Task: estimate the r2SCAN+U result for F5 Mn1 Ru1 (space group P1̄, no. 2).
Answer: calculated least direct gap 0.83 eV

Task: estimate the HSE result for As1 Mg2 N3 (space group Cmc2₁, no. 36).
Answer: calculated least direct gap 4.29 eV, density 3.84 g/cm³ and energy above competing phases -87 meV/atom

Task: estimate the HSE result for Cr2 Mo3 N6 (space group Cm, no. 8).
Answer: calculated least direct gap 0.28 eV

Task: estimate the HSE result for LiMnMoO4F (space group P-1).
Answer: calculated least direct gap 3.38 eV and calculated band gap with spin-orbit coupling 3.38 eV

Q: What does HSE give for B1 O6 Sc1 Si1 Sr1 (space group P2₁/c, no. 14)?
A: The calculated least direct gap is 6.56 eV.

Task: estimate the HSE result for Al1 K1 O12 Ru2 Sr3 Ti1 (space group Fd3̄m, no. 227).
Answer: calculated least direct gap 1.59 eV

Q: What does HSE give for GeTc2O6 (space group P-31m)?
A: The calculated least direct gap is 3.13 eV, the density is 6.79 g/cm³ and the energy above competing phases is 91 meV/atom.

Q: What does HSE give for Ir1 Mg3 O6 (space group P3̄1c, no. 163)?
A: The calculated least direct gap is 1.63 eV.

When SmSF (P4/nmm) is measured, the band gap is 2.53 eV (optical absorption edge).
Task: estimate the r2SCAN+rVV10 result for SmSF (space group Cmme) (remark: 4f levels left out).
Answer: calculated least direct gap 2.18 eV

Task: estimate the r2SCAN+U result for Co1 O4 Zn3 (space group Pmc2₁, no. 26).
Answer: calculated least direct gap 1.10 eV

Task: estimate the HSE result for Ca1 S3 V2 (space group R3̄c, no. 167).
Answer: calculated least direct gap 3.37 eV

Measurements on CdCr2Se4 (Fd-3m) find a band gap of 1.3 eV (300 K).
Q: What does HSE give for cadmium chromium selenide spinel?
A: The calculated least direct gap is 1.62 eV.

Q: What does r²SCAN give for Al2 S6 Sr3 (space group Pbam, no. 55)?
A: The calculated least direct gap is 3.18 eV.

Q: What does r2SCAN+U+rVV10 give for Cr1 F8 Ti1 (space group I4/mcm, no. 140)?
A: The calculated least direct gap is 1.10 eV.

Task: estimate the r²SCAN result for Al3 Cs3 F18 Li2 Ti1 (space group R3m, no. 160).
Answer: calculated least direct gap 5.27 eV

Q: What does HSE give for B3 Ho1 O6 (space group R3̄, no. 148) (remark: 4f levels left out)?
A: The calculated least direct gap is 7.25 eV.

Task: estimate the HSEsol result for Tb2MgS4 (space group Fd-3m) (remark: 4f levels left out).
Answer: calculated least direct gap 2.55 eV

Task: estimate the HSE result for N1 O3 P2 Sc1 Th3 (space group P3m1, no. 156).
Answer: calculated least direct gap 2.02 eV

Task: estimate the r2SCAN+rVV10 result for F4 Ga2 Te1 (space group Cmcm, no. 63).
Answer: calculated least direct gap 1.93 eV

Q: What does r²SCAN give for La1 N6 Nb1 Ta2 (space group P2₁/c, no. 14)?
A: The calculated least direct gap is 1.68 eV.

Task: estimate the HSE result for HgZnAs4 (space group C2).
Answer: calculated least direct gap 1.47 eV

Task: estimate the r2SCAN+rVV10 result for BiRuO4 (space group C2/c).
Answer: calculated least direct gap 0.54 eV

In experiments on Bi2O3 (β, tetragonal, P-421c), the band gap is 2.58 eV.
Task: estimate the r²SCAN result for bismuth oxide (Bi₂O₃) (space group P3̄m1, no. 164).
Answer: calculated least direct gap 1.92 eV

Experimentally, GeO2 (rutile, P42/mnm) has a band gap of 4.68 eV (10 K, optical absorption). Experimentally, GeO2 (α, tetragonal, P42/mnm) has a density of 6.239 g/cm³ (293 K).
Task: estimate the HSE result for germanium dioxide (GeO₂) (space group P2₁/c, no. 14).
Answer: calculated least direct gap 4.08 eV, density 6.33 g/cm³ and energy above competing phases 29 meV/atom

Task: estimate the r²SCAN result for Cu3 Ga1 O6 (space group R3̄m, no. 166).
Answer: calculated least direct gap 0.99 eV

Q: What does HSE give for Ca1 Cu1 Li3 Te3 (space group P2₁/m, no. 11)?
A: The calculated least direct gap is 2.61 eV.

Q: What does r2SCAN+rVV10 give for Br4 Ge1 Hg1 (space group P2₁/m, no. 11) (spin-restricted)?
A: The calculated least direct gap is 2.77 eV.

Task: estimate the r2SCAN+U result for LiNbO3-type FeInO₃.
Answer: calculated least direct gap 2.76 eV

In experiments on Al2SiO5 (Pnnm), the band gap is 9.2 eV (andalusite, 300 K, normal-incidence specular reflectance).
Task: estimate the HSE result for Al2SiO5 (space group Pnnm).
Answer: calculated least direct gap 6.83 eV

Task: estimate the HSE result for O6 Pb1 Y2 Zr1 (space group C2, no. 5).
Answer: calculated least direct gap 3.86 eV and calculated band gap with spin-orbit coupling 3.50 eV

Q: What does r2SCAN+rVV10 give for Pd2 S1 Se1 (space group P2₁/c, no. 14)?
A: The calculated least direct gap is 0.58 eV.

Q: What does r2SCAN+rVV10 give for Ge2 P4 Si1 (space group C2/m, no. 12)?
A: The calculated least direct gap is 0.59 eV.